DFT results

Q: What does HSE06 give for ZnAu₂SiSe₄ in Pmn2₁ (-2% uniaxial strain parallel to [001])?
A: The calculated smallest direct gap is 1.844 eV.

Q: What does r2SCAN give for IrTiGe in P-6m2?
A: The density is 11.57 g/cc, the mean NN distance is 2.586 Å, the lattice parameter a is 4.256 Å, the c is 2.863 Å and the minimum nearest-neighbour distance for Ir is 2.457 Å.

Q: What does HSE06 give for ZrAg₂Ba₂Se₄S in Cm?
A: The volume per atom is 26 Å³ per atom.

Task: estimate the SevenNet-0 (machine-learned potential) result for CuCoW₂Nb₄ in R-3m.
Answer: enthalpy of formation 0.0 eV/atom

Q: What does PBEsol give for NiAs-type MoN in P6₃/mmc (P = 1.5 GPa)?
A: The volume per atom is 10 Å³ per atom.
In the lab, MoN (P63mc) at ambient pressure shows a volume of 10.01 Å³/atom (diffraction).

Task: estimate the MACE-MPA-0 (machine-learned potential) result for Cd₂Ba₂As₂O in I4/mmm.
Answer: enthalpy of formation -1.0 eV/atom

Task: estimate the HSE06 result for Hg₂Cd₅Te₇ in R3m.
Answer: volume per atom 35 Å³ per atom

Q: What does B3PW91 give for IrLu₃O₆ in R-3 (using the Sc₃IrO₆ cell parameters)?
A: The calculated band gap is 4.4 eV.

Q: What does PBEsol+SOC give for Al₃Mn₄Hf₂ in P-3m1 (FM ordering)?
A: The net spin moment is 0.3 μB per atom.

Q: What does HISS give for Bi₂SnTi₆ in P-62m?
A: The calculated band gap is 0.0 eV.

Q: What does r2SCAN+rVV10 give for Al₃Ni₂Co in P-3m1?
A: The density of electronic states g(E) within roughly 0.2 eV on either side of the Fermi level is 0.641 states/eV per atom.

Q: What does PBEsol give for MoSiC2 in P-4m2 (at 7.5 GPa)?
A: The volume per atom is 11 Å³ per atom.

Task: estimate the PBEsol result for VCa₆SO₇ in F-43m.
Answer: enthalpy of formation -2.7 eV/atom

Task: estimate the HSE06 result for Ru₂TaMg in P4/mmm.
Answer: Debye temperature derived from elastic moduli 398.3 K

Q: What does LDA give for FePt4PdP in P4/mmm?
A: The net spin moment is 0.0 μB per atom.

Task: estimate the OFR2 result for ScPt5As in P4/mmm (on the lattice of YPt5As).
Answer: density of electronic states g(E) within roughly 0.2 eV on either side of the Fermi level 0.239 states/eV per atom